First-principles data

We ran PBEsol on SbTe5 in P2/m and found that its volume is 31.3 Å³/atom.

When monoclinic AlB2N3 in Cm (uniaxial strain ε = -2% along [100]) is calculated with SCAN+rVV10, the volume is 8.4 Å³/atom.

We ran PBEsol on open-framework Si (Si24) and found that its volume is 21.6 Å³/atom. Experimentally, Si (Fd-3m) has a volume of 20.02 Å³/atom (298 K, diffraction).

We ran r2SCAN+D3(BJ) on monoclinic BiAsTe3 in Cm and found that its volume is 32.6 Å³/atom.